DFT results

| Crystal | Space group | Case | Theory | Remark | Result | measured |
|---|---|---|---|---|---|---|
| MoNb$_4$N$_5$ | P$\bar{6}$m2 | - | PBEsol | - | D(E) averaged from about 0.2 eV below to about 0.2 eV above E$_F$ 0.236 states/eV per atom; Voigt–Reuss–Hill shear modulus 225.9 GPa; Young's modulus (Voigt–Reuss–Hill average) 556.7 GPa; single-crystal elastic constant C11 631.4 GPa; single-crystal elastic constant C12 188.2 GPa; single-crystal elastic constant C13 174.9 GPa | - |
| Sr$_2$Pt$_2$In | Immm | - | WC | - | D(E) averaged from about 0.2 eV below to about 0.2 eV above E$_F$ 0.541 states/eV per atom | - |
| fcc iridium | - | (111) plane strained biaxially by -0.8% | r2SCAN | - | D(E) averaged from about 0.2 eV below to about 0.2 eV above E$_F$ 0.872 states/eV per atom; Fermi-surface average of v$_F$ 8.193 10⁵ m/s; direction-averaged Drude plasma frequency 10.93 eV; Drude ħω_p (ab-plane component) 10.93 eV; Drude ħω_p (c-axis component) 10.94 eV; ⟨ρλ⟩ (orientational average) 3.705 10⁻¹⁶ Ω m² | Ir (Fm-3m): product of resistivity and mean free path 3.8 10⁻¹⁶ Ω m² (film, 295 K, by Fuchs' model, Fuchs-Sondheimer fit of resistivity against thickness) |
| Ti$_2$MoNi | Fm$\bar{3}$m | - | PBEsol | - | D(E) averaged from about 0.2 eV below to about 0.2 eV above E$_F$ 0.532 states/eV per atom; Fermi-surface average of v$_F$ 3.456 10⁵ m/s; direction-averaged Drude plasma frequency 3.702 eV; ⟨ρλ⟩ (orientational average) 14.21 10⁻¹⁶ Ω m² | - |
| CdSn$_2$Se$_2$Te | P3m1 | (0001) plane strained biaxially by -1.5% | MS2 | - | D(E) averaged from about 0.2 eV below to about 0.2 eV above E$_F$ 0.050 states/eV per atom | - |
| LaSc$_3$S$_4$ | Pm$\bar{3}$m | (001) plane strained biaxially by +0.75% | SCAN+rVV10 | - | D(E) averaged from about 0.2 eV below to about 0.2 eV above E$_F$ 0.565 states/eV per atom; strain energy 1.328 meV/atom; average in-plane stress (tensile positive) 1.745 GPa | - |
| NiAs-type PtSn | P6$_3$/mmc | (0001) plane strained biaxially by +1.5% | PBEsol | - | D(E) averaged from about 0.2 eV below to about 0.2 eV above E$_F$ 0.374 states/eV per atom; Fermi-surface average of v$_F$ 9.737 10⁵ m/s; strain energy 7.533 meV/atom; average in-plane stress (tensile positive) 3.767 GPa | - |
| ZrVInC | P$\bar{3}$m1 | - | HSE06 | - | D(E) averaged from about 0.2 eV below to about 0.2 eV above E$_F$ 0.424 states/eV per atom | - |
| CrNi | P4/mmm | - | MS2 | - | D(E) averaged from about 0.2 eV below to about 0.2 eV above E$_F$ 1.152 states/eV per atom; Fermi-surface average of v$_F$ 2.847 10⁵ m/s | - |
| CaRu$_2$Ga$_3$ | P6/mmm | - | r2SCAN | doubtful: the average over energy may be far from the value at the Fermi level itself, and can even change the other way | D(E) averaged from about 0.2 eV below to about 0.2 eV above E$_F$ 0.757 states/eV per atom | - |
| Pt$_7$Ga | Fm$\bar{3}$m | - | r2SCAN | doubtful | D(E) averaged from about 0.2 eV below to about 0.2 eV above E$_F$ 1.111 states/eV per atom | - |
| PdAu$_2$Zn$_2$ | R$\bar{3}$m | pressure: 1.5 GPa | vdW-DF-cx | - | D(E) averaged from about 0.2 eV below to about 0.2 eV above E$_F$ 0.220 states/eV per atom | - |